Task: estimate the HSE06 result for a Te_P center in chalcopyrite ZnGeP2 (space group I-42d, No. 122) (1 in 16) (remark: doubtful: the cell isn't fully relaxed).
Answer: theoretical widest gap near the Fermi level 1.686 eV and theoretical gap between filled and empty levels 0.000 eV
In the lab, undoped ZnGeP2 (I-42d) shows a band gap of 2.0 eV (single crystal, absorption edge and electroreflectance).

Q: What does HSE06 give for a Se_S^0 center (site 1 of 9) in a sheet of Mo3W2S9Se (30-atom cell)?
A: The theoretical widest gap near the Fermi level is 2.237 eV and the theoretical gap between filled and empty levels is 2.237 eV.

Task: estimate the HSE06 result for Pb3O4 (space group Pbam, No. 55).
Answer: theoretical widest gap near the Fermi level 1.774 eV and theoretical gap between filled and empty levels 1.774 eV
As measured, Pb3O4 (red lead, P42/mbc) has a band gap of 2.14 eV.

Task: estimate the r2SCAN result for LuO2 (space group C2/m, No. 12).
Answer: theoretical widest gap near the Fermi level 4.303 eV and theoretical gap between filled and empty levels 4.303 eV

Q: What does HSE06 give for Zn2MgS2Te (space group Imm2, No. 44)?
A: The theoretical widest gap near the Fermi level is 2.068 eV and the theoretical gap between filled and empty levels is 2.068 eV.

Q: What does r2SCAN+D4 give for a V_Cd^0 center (site 1 of 2) in Cd2MgS3 (space group P3m1, No. 156) (24-atom cell)?
A: The theoretical widest gap near the Fermi level is 1.812 eV and the theoretical gap between filled and empty levels is 0.016 eV.

Task: estimate the LDA result for N substituting for C in Si4C (space group C2) (1 in 8).
Answer: theoretical widest gap near the Fermi level 0.453 eV and theoretical gap between filled and empty levels 0.000 eV
Experiment gives Si0.8C0.2 (alloy, amorphous) a band gap of 2.0 eV (film, plasma-deposited from SiH4 and C2H4).

Q: What does r2SCAN0 give for a B_Ga center in tetragonal GaAgS2 (1 in 8)?
A: The theoretical widest gap near the Fermi level is 3.478 eV and the theoretical gap between filled and empty levels is 3.478 eV.
As measured, undoped GaAgS2 (I-42d) has a band gap of 2.7 eV (300 K, thermal gap).

Q: What does DD-RSH-CAM give for a V_O^0 center (next to 2 Ti) in MnTi2Ba3O9 (space group P-3m1, No. 164) (45-atom cell) (remark: doubtful)?
A: The theoretical widest gap near the Fermi level is 2.416 eV.

Task: estimate the HSE06 result for an Al_Ga center in rhombohedral perovskite GaLaO3 (1 in 8).
Answer: theoretical widest gap near the Fermi level 5.758 eV and theoretical gap between filled and empty levels 5.758 eV
Experimentally, undoped GaLaO3 (orthorhombic perovskite, Pnma) has a band gap of 4.4 eV.

Q: What does B3PW91 give for Mo3WSe6Te2 (space group Cm, No. 8)?
A: The theoretical widest gap near the Fermi level is 1.702 eV and the theoretical gap between filled and empty levels is 1.702 eV.

Task: estimate the DD-r2SCANH result for a Te_Se center in ordered Mg0.75Zn0.25Se (space group P-43m, No. 215) (25% Te).
Answer: theoretical widest gap near the Fermi level 3.493 eV and theoretical gap between filled and empty levels 3.493 eV

Q: What does HSE06 give for vanadium substituting for Ag in AlAgO2 (space group P63/mmc, No. 194) (1 in 8) (remark: doubtful: the run may have ended in a false, metastable or unconverged electronic or spin state)?
A: The theoretical widest gap near the Fermi level is 0.442 eV, the theoretical gap between filled and empty levels is 0.442 eV, the net spin moment of the cell is 2 μB and the largest spin moment on one atom is 1.906 μB.
In experiments on undoped AlAgO2 (β, cristobalite type), the band gap is 2.83 eV.

Q: What does HSE06+D3 give for a Ge_S center (site 1 of 8) in AsS2 (space group P21, No. 4) (1 in 16)?
A: The theoretical widest gap near the Fermi level is 1.426 eV and the theoretical gap between filled and empty levels is 1.426 eV.

Q: What does HSE06 give for a Mo_Sb center (3-fold site) in Sb2AsS2 (space group C2/m, No. 12) (1 in 12)?
A: The theoretical widest gap near the Fermi level is 0.587 eV, the theoretical gap between filled and empty levels is 0.587 eV, the net spin moment of the cell is 3 μB and the largest spin moment on one atom is 2.441 μB.

Task: estimate the HSE06 result for a neutral Ag vacancy (4-fold site) in Ag5InF8 (space group I-4) (28-atom cell) (remark: doubtful).
Answer: theoretical widest gap near the Fermi level 2.178 eV